Simulation summary

Compound  Space group  System  Theory  Remark  Result  experiment
orthorhombic lanthanum rhodate  -  -  DFT-r2SCAN  -  theoretical density 7.68 g/cc; energy relative to competing phases -70 meV/atom; cohesive energy per atom 5.97 eV per atom  density 7.866 g/cm³ (perovskite, from unit-cell volume)
Nb5N6  P6_3/mcm  -  DFT-r2SCAN  -  phonon-limited resistivity at 300 K along the most conductive direction (r2SCAN, with any spin-orbit correction) 142.91 μΩ cm  -
YInO3 (yttrium indium oxide)  P6_3cm  -  r²SCANh  -  enthalpy of formation -2.87 eV per atom  -
huntite-type lanthanum scandium borate  -  -  DFT-r2SCAN  -  average volume per atom 11.1 Å^3/atom  LaSc3(BO3)4 (Cc): volume 11.10 Å³/atom (diffraction)
PrGaO3 (praseodymium gallate)  Pnma  -  DFT-HSE06  4f levels left out  theoretical E_gap 5.52 eV  -
PrAg2In  Fm-3m  -  DFT-r2SCAN  -  London magnetic penetration depth of the defect-free crystal (r2SCAN plus any SOC correction) 55 nm; coherence length ξ of the defect-free superconductor from r2SCAN, with any correction for spin-orbit interaction 1931 nm; λ⟨ω²⟩ 36.7 meV²; logarithmic moment ω_log of the Eliashberg spectral function at the r2SCAN level, after any spin-orbit correction 5.7 meV  -
GaAl7P8  F-43m  -  r²SCAN+rVV10  -  BTE-calculated LTC along the a axis at 300 K using r2SCAN 56.56 W/m·K; BTE-calculated b-direction phonon thermal conductivity κ_ph at 300 K in r2SCAN 56.56 W/m·K; lattice thermal conductivity κ_L in the c direction at 300 K from the phonon BTE with the r2SCAN functional 56.56 W/m·K; Λ at κ_cum/κ_L = 0.5 (r2SCAN phonon BTE, 300 K) 286.5 nm; κ_L (avg., isotopically pure, 300 K, r2SCAN-BTE) 57.54 W/m·K; proportion of heat-carrying phonon scattering due to four-phonon interactions in an r2SCAN BTE calculation at 300 K 6.5 %  -
verbeekite (palladium diselenide)  -  -  DFT-r2SCAN  -  average volume per atom 21.0 Å^3/atom  PdSe2 (Pbca): volume 21.20 Å³/atom (diffraction)
V3BO6(100)  Pnma  -  DFT-r2SCAN  -  surface energy 1.45 J/m²  -
Pt2Bi3Sb(001)  P2_1  -  DFT-r2SCAN  -  surface energy 0.65 J/m²  -
ThHf2N4  Pnma  -  DFT-HSE06  -  average volume per atom 13.1 Å^3/atom  -
LiCoPO4  Cc  -  r²SCAN+U  -  piezoelectric charge coefficient d_33 along the direction of its maximum 6.55 pC/N; largest e_33 over all crystal orientations 0.42 C/m2; maximum effective transverse piezoelectric coefficient e31,f 0.44 C/m2; hydrostatic piezoelectric charge coefficient 0.6 pC/N; largest shear component of the piezoelectric tensor d_ij 11.1 pC/N  -
Ag2CO3 (silver carbonate)  P2_1/m  -  DFT-HSE06  -  theoretical E_gap 2.06 eV  optical gap 2.36 eV (from a Tauc plot for an indirect gap, at an unstated temperature, by diffuse reflectance, on a powder)
Zr4Pt2N  Fd-3m  -  DFT-r2SCAN  -  theoretical density 10.43 g/cc; energy relative to competing phases 1 meV/atom; cohesive energy per atom 6.87 eV per atom; total density of states (TDOS) at E_F 0.20 per eV per atom  -
mullite-type PrMn2O5  -  -  r²SCAN+U  -  theoretical density 5.81 g/cc; energy relative to competing phases -71 meV/atom  density 5.9 g/cm³ (X-ray)
Hf4TaN5  I4/m  -  DFT-r2SCAN  -  shear modulus 159 GPa; elastic modulus (E) 405 GPa  -
HfNi2Si3(112)  I4/mmm  spin-paired calculation  DFT-r2SCAN  -  work function φ 4.38 eV  -
BaLaBi  I4/mmm  -  DFT-PBEsol  -  average volume per atom 38.1 Å^3/atom  -
CdSnAsP  I2_12_12_1  gap: HSE06, wavelength: 589, thickness: 500  r²SCAN with spin-orbit coupling, by independent particles and with the shift to HSE06's gap, where absorption reaches 1 per μm  -  absorption onset (α = 1 μm⁻¹) with SOC 0.71 eV  -
InAsS4  P2/m  -  r²SCAN+rVV10  -  net spin moment 0.00 μ_B/atom  -
Cs5Bi2  R-3m  -  r²SCAN with spin-orbit coupling  -  r2SCAN+SOC band gap 0.00 eV  -
Ca2V2O7 (calcium pyrovanadate)  P-1  -  DFT-r2SCAN  -  average volume per atom 13.1 Å^3/atom  -
RaSc2F8  C2/m  -  DD-RSH-CAM with spin-orbit coupling  -  theoretical DD-RSH-CAM direct–fundamental gap difference E_g,dir − E_g 0.00 eV  -
Ti8Tl4CN3  P-3m1  -  DFT-r2SCAN  the magnetic order is undecided  net spin moment 0.00 μ_B/atom  -